Simulation summary

Calculations on DyBi2O4I [P4/mmm] with SevenNet-l3i5 (machine-learned potential) yield a cell volume per atom of 19.0 Å³ per atom. In experiments on it, the volume is 18.23 Å³/atom (diffraction).

With PET-MAD-S 1.6 (machine-learned potential), we obtain for HfNiSi2 [Pmma] a cell volume per atom of 14.7 Å³ per atom.